rev-vdW-DF2 run on PbSiCSn (space group No. 160) finished: mean density of states in a window of roughly ±0.2 eV centred on EF = 0.322 states/eV per atom
PBE run on Pb2Au3Ni (space group No. 53) finished: largest local spin magnetic moment μ_spin = 0.320 μ_B
GLLB-SC run on GeSi2 (space group I-4m2), +2% uniaxial strain along [001] finished: computed direct gap Eg,dir = 1.090 eV
PBEsol run on AlZr4SiC2 (space group No. 6), at a pressure of 20 GPa finished: cell volume per atom = 14 Å^3/atom
PBE run on WCrN2 (space group No. 194) (remark: doubtful) finished: lattice parameter along the a axis = 2.832 Å, c = 10.78 Å, D_calc = 11.70 g/cm^3, average nearest-neighbor distance = 2.109 Å
r²SCAN run on Hf7CN6 (space group No. 166) finished: cell volume per atom = 12 Å^3/atom
LDA run on anti-K2NiF4-type Ca4P2O finished: reciprocal of the direction-averaged inverse hole effective mass = 0.511 m_e
LDA run on Rb2LiOs2O6 (space group R-3) finished: magnetic moment per atom = 0.1 μB/atom
rev-vdW-DF2 run on copper aluminum selenide (space group No. 38) finished: cell volume per atom = 20 Å^3/atom [expt.: CuAlSe2 (I-42d): volume 21.54 Å³/atom (diffraction)]
PBE run on Au2ClBr (space group P4/mmm) (remark: doubtful) finished: mean density of states in a window of roughly ±0.2 eV centred on EF = 0.223 states/eV per atom
PBE run on Sc2GaLaO6 (space group No. 146), (10-10) biaxial strain, ε = -1.2% finished: cell volume per atom = 12 Å^3/atom
MACE-MPA-0+D3(BJ) (machine-learned potential) run on InGa7Se8 (space group P3m1), -4.5% biaxial strain in the (0001) plane finished: cell volume per atom = 24 Å^3/atom